With PET-OMat-S (machine-learned potential), we obtain for K5CuSb2 (R-3m) (+2.4% biaxial strain in the (0001) plane) a mean atomic volume of 38 Å³/atom.

Calculations on chalcopyrite MgSiP2 with PBE0@PBE yield a calculated smallest direct gap of 2.551 eV. In the lab, it shows a band gap of 2.34 eV (chalcopyrite, UV-vis-NIR transmittance).

Calculations on MgZnO2 (P-3m1) (-1.2% uniaxial strain along [11-20]) with PBEsol yield a wavenumber of the lowest-lying optical phonon at the Brillouin zone centre (negative if imaginary) of 79.69 1/cm.

With PBE, we obtain for AuCuSnSb (P3m1) a DOS near EF (about ±0.2 eV) of 0.435 states/eV per atom, an average vF of 7.736 10⁵ m/s, an intraband plasma frequency ωp (isotropic average) of 6.782 eV, an unscreened plasma energy in the basal plane of 7.153 eV, a c-axis Drude plasma frequency of 5.969 eV and a direction-averaged ρλ of 10.88 10⁻¹⁶ Ω m².

Calculations on Cu2CoSnSe4 (Fmm2) (at 3 GPa) with HSEsol yield a net magnetization of 0.0 Bohr magnetons per atom.

With RPBE, we obtain for TiCo6Ge3Si3 (P3m1) a net magnetization of 0.0 Bohr magnetons per atom.

With PBEsol, we obtain for BaReO3 (P63mc) ((0001) plane strained biaxially by -2%) an out-of-plane strain ε⊥ for the (0001) orientation of 0.161 %.

Calculations on Cu3TeS3Cl (R3m) ((11-20) plane strained biaxially by +1%) with PBE yield an out-of-plane strain ε⊥ for the (11-20) orientation of -0.791 %.

Calculations on WCoGe (P-62m) with PBEsol (remark: doubtful) yield a net magnetization of 0.2 Bohr magnetons per atom.

Calculations on SnVS4 (P-6m2) with PBE+D3(BJ) yield a crystallographic density Dx of 4.364 g/cm³, a ⟨dNN⟩ of 2.484 Å, a lattice parameter a of 3.391 Å, a cell parameter along the c axis of 11.38 Å and a mean distance between the tin site and the 6 closest atoms of 2.558 Å.

Calculations on RbPbInP2 (P-4m2) with PBE yield a calculated band gap of 0.0 eV.

With PET-MAD-S 1.6 (machine-learned potential), we obtain for Cs2TiGe3O9 (P63/m) ((0001) plane strained biaxially by +0.75%) a total energy per atom referenced to zero strain of 0.691 meV per atom and an average in-plane stress (σxx + σyy)/2 (tensile > 0) of 0.915 GPa.

Calculations on rock-salt YP (Fm-3m) with PBE yield a mean atomic volume of 23 Å³/atom. In experiments on it, the volume is 22.69 Å³/atom (diffraction).

Calculations on RhPt2Ni (P3m1) (lattice parameters set to RhCo2Ni values) with PBE yield a ⟨dNN⟩ of 2.458 Å and a mean distance between the platinum site and the 12 closest atoms of 2.603 Å.

Calculations on CuZnSe2 (R3m) with LAK yield a DOS near EF (about ±0.2 eV) of 0.485 states/eV per atom and an average vF of 4.423 10⁵ m/s.

With AM05, we obtain for LiCu3Si2 (P-3m1) a DOS near EF (about ±0.4 eV) of 0.342 states/eV per atom.

With PET-OMAD-S (machine-learned potential), we obtain for tetragonal BaTiO3 (P4mm) (+1.2% biaxial strain in the (110) plane) a total energy per atom referenced to zero strain of 2.900 meV per atom and an average in-plane stress (σxx + σyy)/2 (tensile > 0) of 2.982 GPa.

Calculations on monoclinic Ba2BiTaO6 ((100) plane strained biaxially by -1%) with PET-OMAD-S (machine-learned potential) yield a mean atomic volume of 15 Å³/atom.

Calculations on Ni8As6BiSb (Fmm2) (ε_[001] = -3%, uniaxial) with PBE yield a DOS near EF (about ±0.4 eV) of 0.593 states/eV per atom, a total energy per atom referenced to zero strain of 4.562 meV per atom and a uniaxial stress (tension positive) of -3.055 GPa.

With LDA, we obtain for WRuN2 (Pmm2) a crystallographic density Dx of 12.75 g/cm³, a ⟨dNN⟩ of 2.099 Å, a lattice parameter a of 2.782 Å, a cell parameter along the b axis of 2.867 Å, a cell parameter along the c axis of 5.111 Å and a mean distance between the ruthenium site and the 6 closest atoms of 2.241 Å.

With HSE06@PBE, we obtain for Cs2ZnS2O6 (R-3m) a calculated band gap of 5.5 eV.

Calculations on epsilon-MoO3 with rev-vdW-DF2 yield an energy difference ΔE with respect to the Pnma phase of 0.07 meV per atom.

With PBEsol, we obtain for La2CuAl (P4/mmm) (-1% uniaxial strain along [001]) a calculated band gap of 0.0 eV.

Calculations on Si3GeSn2 (Imm2) ((001) plane strained biaxially by -1%) with LDA (remark: doubtful) yield a DOS near EF (about ±0.2 eV) of 0.056 states/eV per atom.

Calculations on Mg2Cd3STe4 (Cm) (-2.4% strain along [010], no Poisson relaxation) with PBE yield an electron band mass of 0.12 m₀.

Calculations on cubic PbHfO3 (Pm-3m) (at 8 GPa) with PBEsol yield a mean atomic volume of 13 Å³/atom. In the lab, PbHfO3 (Pbam) at ambient pressure shows a volume of 14.12 Å³/atom (diffraction).

With PW91, we obtain for B1 AlN (at 3 GPa) a hole effective mass (harmonic mean over directions) of 0.578 m₀.

Calculations on SnGe4Te5 (Cm) ((001) plane strained biaxially by +2.4%) with GLLB-SC yield a calculated smallest direct gap of 0.899 eV.

With PBEsol, we obtain for FeVO4 (F222) a net magnetization of 0.0 Bohr magnetons per atom.

Calculations on GaN (ε_[11-20] = +1%, uniaxial) with HSE06@PBE yield a calculated band gap of 2.9 eV. As measured, unstrained GaN (hexagonal, P63mc) has a band gap of 3.4 eV.

Calculations on MnO2 (P42nm) ((001) plane strained biaxially by +1.5%) with PBE yield a largest single-site spin moment (m_max) of 2.246 μB, a total energy per atom referenced to zero strain of 4.692 meV per atom and an average in-plane stress (σxx + σyy)/2 (tensile > 0) of 5.249 GPa. In experiments on unstrained MnO2 (P42/mnm), the ordered moment is 2.34 μB (for Mn).

With LDA, we obtain for MgCd2ZnS4 (R3m) a hole effective mass (harmonic mean over directions) of 0.357 m₀.